{"formula": "Cs2NaSbCl6 double perovskite", "sg": "Fm-3m", "xc": "PET-MAD-S 1.6 (machine-learned potential)", "volume [Å^3/atom]": 31.3}
{"formula": "ZrCo6Ge6", "sg": "No. 191", "case": "+0.8% biaxial strain in the (11-20) plane", "xc": "LDA", "lattice strain perpendicular to the (11-20) planes [%]": -0.542}
{"formula": "wurtzite aluminum antimonide", "sg": "No. 186", "case": "-1.5% uniaxial strain along [0001]", "xc": "HSE06@PBE", "theoretical Eg [eV]": 1.47, "expt.": "unstrained AlSb (sphalerite, F-43m): band gap 1.58 eV (300 K, indirect)"}
{"formula": "Sn2CSi", "sg": "No. 25", "xc": "PBEsol", "formation energy from the elements [eV/atom]": 0.45}
{"formula": "PbSi2CGe2", "sg": "No. 156", "case": "+1.6% biaxial strain in the (0001) plane", "xc": "r2SCAN+rVV10", "DOS within ~0.2 eV of EF [states/eV per atom]": 0.218, "strain energy per atom [meV per atom]": 5.101, "mean biaxial stress (tension positive) [GPa]": 2.870}
{"formula": "spinel cadmium stannate", "xc": "LDA", "remark": "doubtful: it includes the strain energy of another functional's geometry", "relative energy vs. the Pbam polymorph [meV per atom]": 128.5}
{"formula": "zinc-blende aluminum phosphide", "xc": "r2SCAN+D3(BJ)", "theoretical Eg [eV]": 1.92, "expt.": "band gap 2.45 eV (300 K)"}
{"formula": "GeSi5", "sg": "No. 156", "case": "-2% biaxial strain in the (0001) plane", "xc": "PBE", "CBM effective mass [mₑ]": 0.29}
{"formula": "MgCuZn", "sg": "No. 74", "case": "+1.6% biaxial strain in the (001) plane, other dimensions held", "xc": "PBEsol", "mean nearest-neighbor separation [angstrom]": 2.646, "shortest Mg–neighbor distance in the first coordination shell [angstrom]": 2.905, "maximum first-shell Mg–neighbour separation r_max [angstrom]": 3.134}
{"formula": "cubic cadmium selenide", "sg": "No. 216", "xc": "r2SCAN", "mass density [g cm⁻³]": 5.495, "mean nearest-neighbor separation [angstrom]": 2.658, "cell length a [angstrom]": 6.139, "average nearest-neighbor distance at the 4-coordinate Cd site [angstrom]": 2.658, "expt.": "density 5.67 g/cm³ (zincblende), a = 6.05 Å (cubic, 300 K)"}
{"formula": "Ag2S", "sg": "Cmcm", "case": "-1.5% biaxial strain in the (001) plane, other dimensions held", "xc": "RPBE", "remark": "without LO-TO splitting", "highest phonon wavenumber at q = 0 (without LO–TO splitting) [cm-1]": 276}
{"formula": "RbNa2Ni2F7", "sg": "No. 139", "xc": "PBE+U", "volume [Å^3/atom]": 13.7}
{"formula": "BaPbZr2O6", "sg": "No. 123", "case": "+1% biaxial strain in the (001) plane", "xc": "HSE06@PBE", "theoretical min. direct gap [eV]": 4.886}
{"formula": "Ba3ZrSn2O9", "sg": "P-3m1", "xc": "PBEsol", "CBM effective mass [mₑ]": 0.33}
{"formula": "molybdenum phosphide", "sg": "No. 187", "case": "-3% biaxial strain in the (10-10) plane", "xc": "PBE", "DOS within ~0.2 eV of EF [states/eV per atom]": 0.417, "⟨vF⟩ [10⁵ m/s]": 5.903, "strain energy per atom [meV per atom]": 39.66, "mean biaxial stress (tension positive) [GPa]": -14.58}
{"formula": "Ga3SbSe3Te3", "sg": "Cm", "xc": "PBEsol", "volume [Å^3/atom]": 27.7}
{"formula": "AuSbAsCl", "sg": "P3m1", "case": "at 2 GPa", "xc": "PBE+D3(BJ)", "ΔV/V0 [%]": -3.994}
{"formula": "scandium oxide", "sg": "No. 160", "case": "-2.4% uniaxial strain along [11-20]", "xc": "rigid-ion Morse (force field)", "strain energy per atom [meV per atom]": 2.261, "axial stress under uniaxial loading (tensile positive) [GPa]": -2.323}
{"formula": "Ge2ZrSnO6", "sg": "No. 160", "case": "at 6 GPa", "xc": "LDA", "volume [Å^3/atom]": 12.9}
{"formula": "MgZnS2", "sg": "No. 8", "xc": "PBE", "theoretical min. direct gap [eV]": 2.714}
{"formula": "WMo", "sg": "No. 65", "case": "+1% uniaxial strain along [001]", "xc": "PBEsol", "wavenumber of the lowest-lying optical phonon at the Brillouin zone centre (negative if imaginary) [cm-1]": 139.3}
{"formula": "In3P2As", "sg": "No. 119", "xc": "GW (G₀W₀@PBE)", "theoretical Eg [eV]": 0.95}
{"formula": "CoAu3AgCd3", "sg": "No. 99", "case": "-0.8% uniaxial strain along [001]", "xc": "PBE", "average transverse strain [%]": 0.381}
{"formula": "ZrSnSe4", "case": "nanosheet, +2.4% uniaxial strain in its plane, at right angles to a shortest lattice vector, other dimensions held", "xc": "PBE", "DOS within ~0.2 eV of EF [states/eV per atom]": 0.207, "strain energy per atom [meV per atom]": 3.326, "2D uniaxial stress σ (positive in tension) [N/m]": 1.047}
{"formula": "Si2GeSn", "sg": "R3m", "xc": "GFN1-xTB (tight binding)", "wavenumber of the lowest-lying optical phonon at the Brillouin zone centre (negative if imaginary) [cm-1]": 41.59}
{"formula": "PtZn", "sg": "No. 194", "case": "on the lattice of PtSn", "xc": "revTPSS", "remark": "doubtful", "DOS within ~0.2 eV of EF [states/eV per atom]": 0.339}
{"formula": "Cs2NaInI6", "sg": "No. 123", "xc": "PBEsol", "formation energy from the elements [eV/atom]": -1.21}
{"formula": "ZB gallium arsenide", "case": "at 4 GPa", "xc": "PBEsol", "volume [Å^3/atom]": 21.5, "expt.": "GaAs (F-43m) at ambient pressure: volume 22.59 Å³/atom (diffraction)"}
{"formula": "Au3Zn", "sg": "No. 221", "xc": "PBEsol", "DOS within ~0.2 eV of EF [states/eV per atom]": 0.320, "⟨vF⟩ [10⁵ m/s]": 9.726, "G_VRH [GPa]": 22.03, "Young's modulus E in the Hill approximation [GPa]": 63.19, "elastic stiffness c11 [GPa]": 176.7, "elastic stiffness c12 [GPa]": 150.2}
{"formula": "IrCu5Al6", "sg": "No. 47", "xc": "r2SCAN+SOC", "DOS within ~0.4 eV of EF [states/eV per atom]": 0.214}
{"formula": "Ho2MnO4", "sg": "No. 64", "xc": "PBE+U", "volume [Å^3/atom]": 13.7}
{"formula": "K4RuIrO6", "sg": "C2", "xc": "PBE", "mass density [g cm⁻³]": 5.247, "mean nearest-neighbor separation [angstrom]": 2.220, "cell length a [angstrom]": 5.777, "b-axis length [angstrom]": 9.997, "cell parameter along the c axis [angstrom]": 6.305, "β (conventional cell) [deg]": 108.4}